{"compound": "HfTiPd₆", "space_group": "No. 194", "method": "DFT (r2SCAN)", "enthalpy of formation [eV/atom]": -0.76}
{"compound": "Nb2Al", "space_group": "P42/mnm", "system": "(110) surface", "method": "RPBE", "DFT (RPBE) adsorption energy for H* [eV]": -0.94, "*OH adsorption energy ΔE from RPBE [eV]": -1.787, "RPBE adsorption energy difference ΔE_H − ΔE_OH [eV]": 0.85}
{"compound": "kotoite (Mg₃(BO₃)₂)", "method": "r²SCAN+rVV10", "enthalpy of formation [eV/atom]": -2.93}
{"compound": "CuZn7In16O32", "space_group": "P-43m", "method": "r²SCANh", "remark": "the magnetic order is undecided", "largest atomic magnetic moment [μ_B]": 0.77, "magnetic polarization J [T]": 0.02}
{"compound": "Fe₉Ga₇O₂₄", "space_group": "No. 1", "method": "r²SCAN+U", "elastic shear modulus [GPa]": 75, "Young modulus [GPa]": 199}
{"compound": "Na₃₂Mn₇NbO₃₂", "space_group": "No. 1", "method": "r²SCAN+U", "elastic shear modulus [GPa]": 27, "Young modulus [GPa]": 70}
{"compound": "Ba₂Si₅N₈", "space_group": "No. 31", "method": "hybrid DFT (HSE06)", "calculated energy band gap [eV]": 4.16, "measured": "optical gap = 4.43 eV (at an unstated temperature, by diffuse reflection, on a powder)"}
{"compound": "ErPdGa2", "space_group": "Cmcm", "system": "(112) surface", "method": "DFT (r2SCAN)", "surface energy [J m⁻²]": 1.36}
{"compound": "Ag₃GeS₄", "space_group": "No. 121", "method": "r²SCANh", "calculated energy band gap [eV]": 0.00}
{"compound": "Sr₃Er₂O₅Br₂", "space_group": "No. 139", "system": "(001) surface plane", "method": "HSE06, with the vacuum from r²SCAN", "remark": "4f levels left out", "IP (HSE06, most stable facet) [eV]": 7.23, "E_vac − EC (HSE06) [eV]": 2.40}
{"compound": "K3La(PO4)2", "space_group": "P21/m", "method": "r²SCAN+rVV10", "volumetric mass density [g/cm³]": 3.70, "decomposition energy (negative if stable) [meV/atom]": -47, "cohesive energy per atom [eV/atom]": 5.51}
{"compound": "Pd₄B", "space_group": "No. 15", "method": "DFT (r2SCAN)", "volume per atom [Å^3/atom]": 13.6}
{"compound": "SrAg₂GeS₄", "space_group": "No. 23", "method": "DFT (r2SCAN)", "net magnetic moment μ [μB per atom]": 0.00}
{"compound": "GeAs₄Te₇", "space_group": "No. 164", "method": "r²SCAN+rVV10", "calculated energy band gap [eV]": 0.32}
{"compound": "RuGa₂", "space_group": "No. 70", "method": "hybrid DFT (HSE06)", "calculated Eg (direct) [eV]": 1.50, "calculated Eg (with SOC) [eV]": 0.58, "measured": "optical gap = 0.85 eV (298 K)"}
{"compound": "NbPt₃", "space_group": "No. 59", "system": "(010) surface plane", "method": "DFT (r2SCAN)", "electron work function [eV]": 5.05}
{"compound": "Au3In20NbSe32", "space_group": "Cm", "method": "r²SCAN+rVV10", "volumetric mass density [g/cm³]": 5.75, "decomposition energy (negative if stable) [meV/atom]": 84, "cohesive energy per atom [eV/atom]": 3.39, "D(EF) [per eV per atom]": 0.09}
{"compound": "CaSiF6", "space_group": "R-3", "method": "an estimate of Ce³⁺'s light (PBEsol ΔSCF and a learned potential's force constants, scaled to measurement)", "estimated Ce³⁺ 5d→4f emission energy [eV]": 4.53}
{"compound": "Rb₂Cu₂ZrS₄", "space_group": "No. 12", "system": "(201̄) surface plane", "method": "the study of adsorption in HSE06+D4 (starting from r²SCAN+rVV10's structures)", "remark": "at this coverage", "adsorption energy of hydrogen from HSE06 with the D4 dispersion correction [eV]": 1.11}
{"compound": "TaNb₆Sb", "space_group": "No. 200", "system": "(211) surface plane", "method": "DFT (r2SCAN)", "electron work function [eV]": 3.84}
{"compound": "LiNiSnO4", "space_group": "Imma", "system": "(103) surface", "method": "DFT (r2SCAN)", "remark": "may be polar", "surface energy [J m⁻²]": 1.29}
{"compound": "MnP-type CoAs", "system": "(011) surface plane", "method": "DFT (r2SCAN)", "r2SCAN molecular adsorption energy of H₂O [eV]": -0.33}
{"compound": "RbB6", "space_group": "Pm-3m", "method": "r²SCAN, harmonic", "min. optical phonon freq. at Γ (DFT-r2SCAN, neg. if imag.) [1/cm]": 208, "r2SCAN maximum zone-center phonon frequency without the nonanalytic correction [1/cm]": 1152, "DFT (r2SCAN) frequency of the lowest-lying period-doubling lattice mode (imaginary taken as negative) [1/cm]": 136, "r²SCAN minimum phonon frequency (negative if imaginary, otherwise set to 0) [1/cm]": 0, "max. phonon freq. (r2SCAN) [1/cm]": 1152, "phonon DOS centroid (r2SCAN) [1/cm]": 541}
{"compound": "La₆FeSn₂", "space_group": "No. 225", "method": "DFT (r2SCAN)", "elastic shear modulus [GPa]": 22, "Young modulus [GPa]": 55}
{"compound": "BaMnSbF", "space_group": "No. 129", "method": "r²SCAN+rVV10", "largest atomic magnetic moment [μ_B]": 4.17, "magnetic polarization J [T]": 0.00, "energy by which FM order is favored over the best competing order [meV per magnetic atom]": -328, "measured": "ordered moment = 3.66 μB (tetragonal ZrCuSiAs-type, for Mn, 4 K, neutron powder diffraction)"}
{"compound": "MgZnO₂", "space_group": "No. 156", "system": "substitutional Ag impurity at the Mg site", "method": "the study of a defect (r²SCAN, against HSE06's band edges)", "defect formation energy at mid-gap under the most favorable growth conditions [eV]": 1.84}
{"compound": "Li2SiO3", "space_group": "Cmc21", "method": "hybrid DFT (HSE06)", "net magnetic moment μ [μB per atom]": 0.00}
{"compound": "AlSiO₃", "space_group": "No. 162", "system": "(101̄0) surface plane", "method": "band alignment in G0W0 (on r²SCAN's bands)", "E_vac − E_VBM (G0W0, lowest-energy surface) [eV]": 8.06, "depth of the G0W0 conduction band minimum below the vacuum level at the most stable surface [eV]": -0.40}
{"compound": "La₅Ni₂Al₃", "space_group": "No. 63", "system": "(110) surface plane, without spin polarization", "method": "DFT (r2SCAN)", "surface energy [J m⁻²]": 0.89}
{"compound": "DyCr6Ge6", "space_group": "Amm2", "method": "r²SCAN, with faces that a learned potential relaxed and DFT didn't", "5 nm particle formation energy from slabs optimized with a machine learning potential rather than DFT [eV/atom]": 0.036}
{"compound": "MgCr2F12", "space_group": "R-3", "method": "r²SCAN+rVV10", "remark": "the magnetic order is undecided", "largest atomic magnetic moment [μ_B]": 0.82, "magnetic polarization J [T]": 0.13, "energy by which FM order is favored over the best competing order [meV per magnetic atom]": 0.0}
{"compound": "CaHf₂N₃", "space_group": "No. 62", "system": "(010) surface plane", "method": "DFT (r2SCAN)", "surface energy [J m⁻²]": 1.14}